With r2SCAN meta-GGA, we obtain for Sc<sub>3</sub>MgCu<sub>4</sub> in R-3m, no. 166 a volume per atom of 16.5 A^3/atom.
Calculations on 3R-AgFeO<sub>2</sub> with r2SCANh yield a volume per atom of 12.3 A^3/atom. Experimentally, it has a volume of 12.39 Å³/atom (diffraction).